Simulation summary

formula & symmetry & case & functional & remark & net magnetic moment [μB per atom] & measured \\
\hline
Mo3InO9 & P6mm & - & PBEsol+SOC & - & 0.06 & - \\
MgDy2S3 & P-3m1 & - & PBEsol+U & - & 1.67 & - \\
Ba2MnNbO6 & Fm-3m & FM state & r2SCAN+rVV10 & - & 0.40 & - \\
Ni5Ge & Cmmm & - & GGA-PBEsol & - & 0.15 & - \\
LaRu2FeO6 & R3 & under biaxial strain of +2.4% in the (0001) plane & r²SCAN & - & 0.70 & - \\
Fe5Ga & P4/mmm & on the lattice of Fe5Si & r2SCAN+SOC & - & 2.09 & - \\
eriochalcite (H4CuO2Cl2) & - & under 7.5 GPa & PBEsol+D3(BJ) & - & 0.11 & - \\
Fe5Co5PtNi & Imm2 & under biaxial strain of +0.5% in the (001) plane & GGA-PBEsol & - & 1.94 & - \\
CrFI2 & Immm & - & rev-vdW-DF2 & - & 0.75 & - \\
TaNi4 & R-3m & - & r2SCAN+rVV10 & - & 0.48 & - \\
manganese phosphorus trisulfide & C2/m & - & HSE & - & 0.00 & - \\
VSnS2Se2 & Pm & - & LDA & - & 0.09 & - \\
CoAs2O6 & P-31m & - & GGA-PBEsol & - & 0.33 & - \\
Fr2CuCl5 & P4/mmm & +1.5% biaxial strain in the (001) plane & MS0 & doubtful: the k-mesh, or the interpolation on it, may be too coarse & 0.16 & - \\
MnCo5Ga2 & I4/mmm & +2% biaxial strain in (110), no Poisson relaxation & GGA-PBEsol & - & 1.14 & - \\
Ru2Co5 & R-3m & - & r2SCAN+rVV10 & - & 1.43 & - \\
Sc2MnAuC & P4/mmm & - & PBEsol+SOC & not the ground state; doubtful & 0.23 & - \\
Fe4Co2PdNi & P4mm & under 4 GPa & r²SCAN & - & 2.06 & - \\
RbFeCl3 & Pm-3m & -1.5% uniaxial strain along [001] & LDA+U & - & 0.00 & - \\
ErLi2Au3 & P4/mmm & at the lattice parameters of LaLi2Au3 & PBEsol+SOC & - & 0.39 & - \\
Fe2Ru9Au & P4/mmm & - & rMS-RPBEl & - & 0.09 & - \\
double perovskite Sr2CrTaO6 & - & FM state & r2SCAN0 & - & 0.30 & - \\
V5RuFe4 & P4/mmm & - & MGGAC & doubtful & 0.35 & - \\
RbCo2O3 & R-3m & - & PBE+U & - & 0.33 & - \\
VPd4Au3 & Fmmm & - & vdW-DF2 & - & 0.00 & - \\
CoRu2Sb & Fm-3m & under biaxial strain of +3% in the (111) plane & v2-sregTM & - & 0.52 & - \\
L12 CrPt3 & - & +3% biaxial strain in (110), no Poisson relaxation & r²SCAN & - & 0.75 & unstrained Cr0.25Pt0.75 (Pm-3m): saturation moment per atom 0.63 μB (spontaneous magnetization) \\
cobalt aluminide & R-3m & - & LDA & - & 0.31 & - \\
AuCu3-type PuPt3 & - & - & r2SCAN+SOC & doubtful & 1.04 & - \\
Fe2Pt3Pd2 & C2/m & at the lattice parameters of Fe2Pt3Ni2 & GGA-PBEsol & - & 0.97 & - \\
Fe3Co2Al3 & R3m & under 3 GPa & GGA-PBEsol & - & 0.42 & - \\
MnCoNi2 & Pmmm & +1.5% biaxial strain in (001), no Poisson relaxation & LDA & - & 0.00 & - \\